Simulation summary

Compound & Space group & Case & Theory & Remark & Result & experiment \\
\hline
scandium niobate (ScNbO$_4$) & P$\bar{4}$m2, no. 115 & at 4 GPa & GW (G0W0@PBE) & - & calculated bandgap energy 3.0 eV & ScNbO4 (monoclinic wolframite-type, P2/c) at ambient pressure: band gap = 4.8 eV (powder, UV-vis diffuse reflectance) \\
Mn2AgAl & P4/mmm & no spin & DFT (PBEsol) & - & mean atomic volume 13 A^3/atom & - \\
GeSi$_9$C$_2$ & Pm, no. 6 & +2% uniaxial strain along [100], other dimensions held & PET-OMAD-S (machine-learned potential) & - & strain energy 4.010 meV per atom; σ (uniaxial, tension positive) 3.831 GPa & - \\
FeMn$_2$SnO$_6$ & R3, no. 146 & - & MACE-MPA-0 (machine-learned potential) & not the ground state & lowest optical phonon frequency at Γ (imaginary shown as negative) 138.4 cm^-1 & - \\
Pb$_4$Si$_3$C & P3m1, no. 156 & - & DFT (r2SCAN) & - & calculated bandgap energy 0.0 eV & - \\
Ag$_{11}$CuSn$_4$ & Pmm2, no. 25 & -2.4% biaxial strain in the (001) plane & DFT (PBE) & doubtful & strain energy 8.170 meV per atom & - \\
InGaAl2N4 & P-4m2 & - & DFT (r2SCAN) & - & conduction-band effective mass 0.23 m0 & - \\
defect chalcopyrite cadmium gallium selenide & - & - & DFT (r2SCAN) & - & unit cell dimension a 5.814 angstrom; lattice parameter c 10.81 angstrom; calculated density 5.158 g/cm3; nearest-neighbor distance averaged over all atoms 2.455 angstrom; shortest Ga nearest-neighbour distance 2.421 angstrom; maximum first-shell bond length around gallium 2.423 angstrom & a = 5.743, c = 10.756 Å (structure refinement), density = 5.32 g/cm³ (defect chalcopyrite) \\
Ti$_4$CoAl$_7$ & Imm2, no. 44 & -4.5% biaxial strain in the (001) plane, other dimensions held & SevenNet-l3i5 (machine-learned potential) & - & strain energy 58.16 meV per atom; average in-plane stress (tensile positive) -15.15 GPa & - \\
PtNiGe2 & P21/c & -3.6% uniaxial strain along [001], other dimensions held & CHGNet 0.3.0 (machine-learned potential) & doubtful: it relaxed to a cell whose proportions differ from the given one's by over 8% & strain energy 12.51 meV per atom; σ (uniaxial, tension positive) -6.815 GPa & - \\
zinc-blende aluminum nitride & - & - & PBE+D3(BJ) & - & static ε$_r$ 8 & AlN (F-43m): static permittivity = 8.07 (film, from the ellipsometric dielectric function) \\
PbSn2SSe2 & P-3m1 & -3.6% biaxial strain in the (11-20) plane, other dimensions held & optB86b-vdW & - & calculated bandgap energy 0.0 eV & - \\